* tetragonal NaInTe$_2$ (I4/mcm), at 2 GPa: GLLB-SC hole eff. mass (directional harmonic avg.) 0.507 m_e
* MgZnO2 (P-4m2), +0.75% biaxial strain in the (001) plane: HSE06@PBE calculated band gap E$_g$ 3.6 eV; vs measured: MgZnO2 (alloy, P63mc): band gap = 4.5 eV (film)
* MgGeN2 (R3m), +0.75% biaxial strain in the (0001) plane: PBEsol E$_{strained}$ − E$_{unstrained}$ 1.357 meV atom⁻¹, ⟨σ$_∥$⟩ (tension positive) 2.476 GPa
* orthorhombic MgHfZr$_2$ (Pmm2), at 6 GPa: PBEsol average volume per atom 21 A^3/atom
* tetragonal CaSrO$_4$ (I422): GW (G0W0 from PBEsol) calculated direct band gap 5.479 eV
* monoclinic Sn$_5$Ge$_7$ (C2), +3% biaxial strain in the (010) plane: r2SCAN lattice parameter a 9.164 Å, length of lattice vector b 8.795 Å, lattice parameter c 7.768 Å, crystal density 5.846 g/cm^3, mean nearest-neighbour (NN) spacing 2.609 Å, smallest first-neighbour distance of tin 2.687 Å
* cubic In$_4$PN$_3$ (P$\bar{4}$3m): MACE-MPA-0+D3(BJ) (machine-learned potential) Vickers hardness H$_V$ from an empirical formula 5.479 GPa, speed of sound (longitudinal, polycrystalline) 5.088 km s⁻¹, transverse wave speed c$_T$ in a polycrystalline solid 2.404 km s⁻¹, Debye temperature (elastic) 309.6 K
* β-quartz SiO$_2$: HSE06@PBE calculated band gap E$_g$ 7.5 eV; vs measured: SiO2 (phase not stated): band gap = 9.0 eV (300 K)
* rhombohedral MgCd$_3$Hg$_3$Te$_7$ (R3m), +2% biaxial strain in the (0001) plane, other dimensions held: PBEsol E$_{strained}$ − E$_{unstrained}$ 7.429 meV atom⁻¹, ⟨σ$_∥$⟩ (tension positive) 1.741 GPa
* monoclinic AuAgIn$_2$Sn$_6$ (C2): revPBE N(E) within ~0.2 eV of E$_F$ 0.401 states/eV per atom
* wurtzite AlSb, -1.2% biaxial strain in the (0001) plane: GW (G0W0 from LDA) calculated band gap E$_g$ 1.4 eV; vs measured: unstrained AlSb (zincblende, F-43m): band gap = 1.6 eV (0 K)
* NbRu2Mo (P4mm): r2SCAN average volume per atom 16 A^3/atom
* monoclinic Hf$_2$TaNbC$_4$ (C2/m), +1.12% shear strain between [010] and [100]: r2SCAN mean nearest-neighbour (NN) spacing 2.251 Å, smallest first-neighbour distance of tantalum 2.233 Å, distance from tantalum to the furthest atom in its first coordination sphere 2.253 Å
* rhombohedral HgZnSe$_2$ (R3m): Stillinger-Weber (force field) bulk modulus K 59 GPa
* wurtzite ZnTe: LDA average volume per atom 27 A^3/atom; vs measured: volume = 27.59 Å³/atom (diffraction)
* rhombohedral Cr$_2$AlSbSe$_6$ (R3): PBE highest spin moment of any atom 3.330 μB
* SnSiO4 (C2), +1.5% biaxial strain in the (100) plane: PBE average volume per atom 19 A^3/atom
* orthorhombic YPb$_2$NbO$_6$ (Amm2): PBEsol average volume per atom 15 A^3/atom
* VW3Si4 (Pmm2): PBEsol average volume per atom 14 A^3/atom
* Pd6GeSi2 (P-6), at 3 GPa: PBE average volume per atom 15 A^3/atom
* trigonal Zn$_6$SeS$_2$Te$_3$ (P31m): r2SCAN calculated band gap E$_g$ 0.8 eV
* tetragonal Nd$_2$FeO$_4$ (I4/mmm): SevenNet-0 (machine-learned potential) average volume per atom 14 A^3/atom
* rock-salt NiO, +0.75% biaxial strain in the (001) plane: rev-vdW-DF2 (remark: not the ground state) crystal density 6.873 g/cm^3, mean nearest-neighbour (NN) spacing 2.062 Å, smallest first-neighbour distance of nickel 2.062 Å, distance from nickel to the furthest atom in its first coordination sphere 2.092 Å, out-of-plane strain normal to (001) -0.678 %; vs measured: unstrained NiO (Fm-3m): density = 6.7 g/cm³ (approximate)
* anti-CdCl2-type Cs$_2$O, at 4 GPa: PET-OMat-S (machine-learned potential) average volume per atom 29 A^3/atom; vs measured: Cs2O (R-3m) at ambient pressure: volume = 33.10 Å³/atom (diffraction)